[r2SCAN] C6Nb2TaTi3 (P2/m): mean bond length at the Ta site for 6-fold coordination = 2.213 Å, mean bond length at the Nb site for 6-fold coordination = 2.216 Å
[r2SCAN] CoFe, film, in (110) orientation,, approximately 10 Å thick, with Ti on the outermost Fe sites (remark: doubtful): N(E) within ~0.2 eV of EF = 0.448 states/eV per atom, spin polarisation of the electronic states near the Fermi level = 9.87 %, largest single-site spin moment (m_max) = 3.115 μ_B
[PBEsol] (11-20)-oriented WZ AlAs surface, 10.0 Å thin film: γ_surf = 0.74 J/m2
[LDA] Al4N6ScY (Cm): calculated bandgap energy = 1.24 eV
[r2SCAN+D3(BJ)-ATM] (010)-oriented Cu2GeSe3 surface (Cc), 6.0 Å thin film: calculated bandgap energy = 0.00 eV; vs experimental value: bulk Cu2GeSe3 (Cc): band gap 0.81 eV (300 K, optical absorption edge)
[r2SCAN] (10-11)-oriented ilmenite NaO3Sb surface (R-3), 18.0 Å thin film: ionization energy = 6.64 eV
[HSEsol] H6LiSrTi (F-43m), nickel replacing lithium, on 1 of 4 sublattice sites: calculated energy of the lowest unoccupied state relative to the highest occupied state = 0.000 eV
[LDA] Se2Te2TiZr (Pm), 2D form, 2 monolayers (remark: doubtful): N(E) within ~0.2 eV of EF = 0.291 states/eV per atom
[r2SCAN] defect chalcopyrite HgIn2Te4: a-axis length = 6.358 Å, lattice constant c = 12.57 Å; vs experimental value: a = 6.186, c = 12.37 Å (defect chalcopyrite (uncertain), 298 K)
[PET-OMat-S (machine-learned potential)] MnP-type PdSi (Pnma), (010) surface, 6.8 Å film: γ_surf = 1.20 J/m2
[r2SCAN+rVV10] (11-20)-oriented CdHg4SeTe4 surface (R3m), 6.8 Å thin film (remark: doubtful: it includes the strain energy of another functional's geometry): γ_surf = 0.29 J/m2
[rev-vdW-DF2] ClCrO (Pmmn), 2D form, 1-layer: cleavage energy Ecl = 0.22 J/m2